With r²SCAN+rVV10, we obtain for Tl2CoBr4 (space group P21/m) a volume per atom of 31.5 Å³/atom. With r²SCAN, we obtain for TlPd3Se5 (space group P31m) a volume per atom of 21.6 Å³/atom. Calculations on GaTa4P4Te4 (space group F-43m) with GGA-PBE yield a volume per atom of 26.3 Å³/atom. Calculations on TaNb4SiB2 (space group I4/mcm) with r²SCAN yield a volume per atom of 14.2 Å³/atom. Calculations on LiSrTl (space group P-62m) with r²SCAN yield a volume per atom of 30.9 Å³/atom. Calculations on AgAuBr4 (space group C2/c) with rev-vdW-DF2 yield a volume per atom of 27.7 Å³/atom. Calculations on SrGe(BO3)2 (space group R-3) with HSE06 yield a volume per atom of 10.8 Å³/atom. With r²SCAN, we obtain for TcMn6Ir6 (space group I4/mmm) a volume per atom of 13.8 Å³/atom. Calculations on Cs4Rb3GdO5 (space group R3) with GGA-PBE yield a volume per atom of 31.2 Å³/atom. With r²SCAN, we obtain for cesium vanadium trichloride (space group P63/mmc) a volume per atom of 27.7 Å³/atom. When it is measured, the volume is 27.28 Å³/atom (diffraction). Calculations on strontium pyrotantalate (space group Cmc21) with r²SCAN yield a volume per atom of 14.0 Å³/atom. Measurements on Sr2Ta2O7 (Cmc21) find a volume of 13.84 Å³/atom (diffraction). With r²SCAN, we obtain for Li2Ga3 (space group R-3m) a volume per atom of 16.0 Å³/atom. Calculations on LiFeF6 (space group P42nm) with r²SCAN+U yield a volume per atom of 11.5 Å³/atom. Calculations on Ba5Te3F4 (space group P4/mmm) with r²SCAN yield a volume per atom of 28.9 Å³/atom. With GGA-PBE, we obtain for Lu4Ir7Ge4Si2 (space group I4/mmm) a volume per atom of 16.8 Å³/atom. With GGA-PBE, we obtain for RbSbB2O6 (space group Cc) a volume per atom of 13.4 Å³/atom. Experimentally, it has a volume of 12.67 Å³/atom (293 K, diffraction).